Compound	Space group	Method	Remark	Enthalpy of formation [eV per atom]	measured
SnPtS2Te2	P3m1, No. 156	SCAN	doubtful: it includes the strain energy of another functional's geometry	-0.46	-
Ni2Si	P4/nmm	PET-OMat-S (machine-learned potential)	-	-0.48	Ni2Si (Pnma): formation enthalpy -141 kJ/mol (thermochemical value of Oelsen and Samson-Himmelstjerna)
Zr2Sb2S	I4/mmm, No. 139	PBEsol	-	-0.46	-
IrPdHf2	Fm-3m	PET-MAD-S 1.6 (machine-learned potential)	-	-0.79	-
Mo3Co	Pm-3n, No. 223	HSE06	doubtful	0.15	-
Zn3AsI3	Pm	MS-PBEl	doubtful: it includes the strain energy of another functional's geometry	-0.41	-
ZrGeC2	P3m1	PBEsol	-	0.25	-
In3B4P4As3	R3m, No. 160	rev-vdW-DF2	doubtful: it includes the strain energy of another functional's geometry	-0.08	-